DFT (PBEsol) run on NiMn (space group P4/mmm) finished: mean atomic volume = 11.0 A^3/atom; vs experimental value: volume 11.89 Å³/atom (diffraction)
DFT (PBEsol) run on Ba3PbTa2O9 (space group P63/mmc) finished: mean atomic volume = 16.6 A^3/atom
PBE+U run on NaCrS2O8 (space group C2/m) finished: mean atomic volume = 12.8 A^3/atom
rev-vdW-DF2 run on CuO (space group Cmce) finished: mean atomic volume = 10.3 A^3/atom; vs experimental value: CuO (C2/c): volume 10.11 Å³/atom (diffraction)